Simulation summary

Formula & Space group & System & experimental value & Functional & Remark & Result \\
\hline
cubic Fe1 Ga1 Hf1 Pd1 & F4̄3m, #216 & - & - & GGA-PBEsol & not the ground state & computed band gap 0.00 eV \\
cubic Al1 Hg2 La1 & Fm3̄m, #225 & - & - & GGA-PBEsol & - & bulk modulus 70 GPa \\
cubic Al1 Fe1 Os1 Ti1 & F4̄3m, #216 & ε_biax = +1.2% in the (001) plane & - & WC & - & density of states within about 0.2 eV of the Fermi level 0.763 states/eV per atom; mean Fermi velocity 2.659 10⁵ m/s; spin polarisation near the Fermi level -68.57 %; largest spin moment on one atom 0.991 μB \\
monoclinic La1 O4 W1 & C2/c, #15 & (010) biaxial strain, ε∥ = +2%, ε⊥ = 0 & - & rMS-RPBEl & - & density of states within about 0.4 eV of the Fermi level 0.464 states/eV per atom \\
triclinic Cu3 O8 P2 & P1̄, #2 & - & volume = 10.82 Å³/atom (diffraction) & GGA-PBEsol & not the ground state & volume 11.0 Å³ per atom \\
Ru3ZnSn2 & P4/mmm & at 9 GPa & - & LDA & - & density of states within about 0.2 eV of the Fermi level 0.748 states/eV per atom \\
tetragonal Be1 Cd1 O4 Sn1 & I4̄, #82 & - & - & r²SCAN & - & volume 13.4 Å³ per atom \\
monoclinic Al4 Cu1 Rh1 & C2/m, #12 & - & - & r²SCAN & - & volume 14.0 Å³ per atom \\
triclinic ordered Al₀.₇₅Ga₀.₂₅PS₃Se & P1, #1 & - & - & M11-L & - & electron effective mass 0.87 electron masses \\
monoclinic Pt1 Se1 Tl1 & C2/m, #12 & - & - & optB86b-vdW & doubtful: it includes the strain energy of another functional's geometry & formation energy -0.28 eV per atom \\
stannite-type silver zinc tin sulfide & - & - & - & GGA-PBEsol & - & formation energy -0.39 eV per atom \\
ScMnPd6 & P4/mmm & - & - & HSE & - & magnetic moment 0.57 μB per atom \\
Sr2Mo3O8 & C2/m & - & - & GGA-PBEsol & - & refractive index at 589 nm 2.113; refractive index at 193 nm 2.578; extinction coefficient at 193 nm 0.904 \\
IrSiP & Pmn21 & - & - & mBEEF & doubtful: the gap is so narrow that the bands may be crossed or inverted & computed smallest direct gap 0.747 eV \\
Bi2O2S & Pnnm & +1% biaxial strain in the (100) plane & - & r²SCAN & - & computed band gap 1.27 eV \\
tetragonal Co2 Cu1 & I4/mcm, #140 & - & - & GGA-PBEsol & - & volume 11.3 Å³ per atom \\
monoclinic C1 Fe2 La1 Si2 Y1 & Cm, #8 & - & - & RPA@r²SCAN & - & formation energy -0.59 eV per atom \\
orthorhombic Cd3 Pt3 Sc2 Zr1 & Amm2, #38 & - & - & GGA-PBEsol & - & formation energy -0.72 eV per atom \\
trigonal Ag1 Al6 Co1 Cu2 & P3m1, #156 & - & - & LAK & - & computed band gap 0.00 eV \\
Ni2In-type barium fluoride & - & P = 8 GPa & - & WC & - & electron effective mass 0.56 electron masses \\
cubic B1 Co6 Ti2 & Fm3̄m, #225 & - & - & r²SCAN & - & formation energy -0.30 eV per atom \\
Ni3Pt5Si4 & I-42m & I-42m order with 42% unlike pairs & - & GGA-PBEsol & - & density of states within about 0.4 eV of the Fermi level 0.403 states/eV per atom; energy relative to the I-42m order with 75% unlike pairs 19.56 meV/atom \\
trigonal As1 In6 N2 P3 & P3m1, #156 & - & - & HSE & - & computed band gap 0.00 eV \\
tetragonal Cs3 F1 O4 Se1 & I4/mcm, #140 & - & - & GGA-PBEsol & - & computed smallest direct gap 4.213 eV \\